r²SCAN+rVV10 run on Pb5GeO8 (P-1, #2) finished: theoretical band gap = 2.63 eV
LDA run on Cd3Hg2ZnS6 (P3m1, #156) finished: theoretical band gap = 0.23 eV
HSEsol+SOC run on Ti6RuBi (Pm-3), at 6 GPa finished: theoretical band gap = 0.00 eV
RS-DDH run on CH4N2O (P21212), at 0.5 GPa finished: theoretical band gap = 9.03 eV
HSE06 run on güggenite (MgCu2O3) finished: theoretical band gap = 0.00 eV [observed: band gap 1.0 eV]
HSEsol run on HfSi5N8 (F-43m) finished: theoretical band gap = 4.46 eV
HSE06 run on Cs2CuAsCl6 (Fm-3m, #225) finished: theoretical band gap = 1.65 eV
HSE06 run on In4Al3P6Sb (R3m) finished: theoretical band gap = 1.16 eV
HSE06 run on Lu9ZnGa2 (Cmmm) finished: theoretical band gap = 0.00 eV
HSE06 run on hexagonal strontium nickelate, +1.5% uniaxial strain along [1-100] finished: theoretical band gap = 3.14 eV
evGW0@r²SCAN run on copper molybdate (Cmcm, #63), +2.4% uniaxial strain along [100] finished: theoretical band gap = 4.04 eV
r²SCAN+SOC run on AsAl3N3Sb (Cm, #8), on the lattice of InAl3N3Sb finished: theoretical band gap = 0.00 eV
r²SCAN run on Pt2Ni (Immm, #71), spins alternating (001) planes finished: theoretical band gap = 0.00 eV
r²SCAN run on RaN2 (C2/c), +0.75% biaxial strain in the (010) plane finished: theoretical band gap = 0.00 eV
WC run on Li5PSe (P4/mmm, #123) finished: theoretical band gap = 1.29 eV
HSE06 run on CsRbIn2Br4 (C2, #5), C2 order with 67% unlike pairs finished: theoretical band gap = 2.87 eV
GAM run on PbSb2S4 (R-3m, #166) finished: theoretical band gap = 0.84 eV [observed: PbSb2S4 (zinkenite, F5_6 orthorhombic, Pnma): band gap 1.13 eV (300 K, photoconductivity spectra)]
M06-SX run on Mn2CoZn (F-43m, #216) (remark: not the ground state) finished: theoretical band gap = 0.00 eV
HSE06 run on Na2BeSnP2 (P3m1, #156) finished: theoretical band gap = 1.41 eV
DD-RSH-CAM run on C8H18N2Te4 (C2/m, #12), at 0.5 GPa finished: theoretical band gap = 1.79 eV
LC-ωPBE run on SnZnSe2 (P3m1) finished: theoretical band gap = 4.88 eV
PBEsol+DMFT run on V4ZrS10 (P-3m1, #164), -1% biaxial strain in the (0001) plane finished: theoretical band gap = 0.00 eV
HSE06 run on Na5HCl4 (I4/mmm, #139) finished: theoretical band gap = 4.79 eV
r²SCAN+SOC run on AuPb4P2 (C2/m) finished: theoretical band gap = 0.00 eV
r²SCAN run on YAgCuSn (F-43m) finished: theoretical band gap = 0.00 eV
PBEsol0 run on InGaPSb (P2221, #17) (remark: doubtful: the run may have ended in a false, metastable or unconverged electronic or spin state) finished: theoretical band gap = 0.35 eV
GW (G0W0@r²SCAN) run on Cd2Zn3Se3Te2 (R3m) finished: theoretical band gap = 1.00 eV
HSE12s+SOC run on ScHfAu4Si2 (Amm2, #38), -2.4% biaxial strain in the (001) plane finished: theoretical band gap = 0.00 eV
DD-r²SCANH run on NO2 (P21/c) finished: theoretical band gap = 6.36 eV
LDA run on TiMoCo6 (P-6m2, #187), -1% biaxial strain in the (0001) plane finished: theoretical band gap = 0.00 eV
r²SCAN+D3(BJ) run on TaNb2MoS8 (Pmm2, #25), +1% uniaxial strain along [100], other dimensions held finished: theoretical band gap = 0.00 eV
r²SCAN run on SrMn3O4 (Cmmm, #65) finished: theoretical band gap = 0.00 eV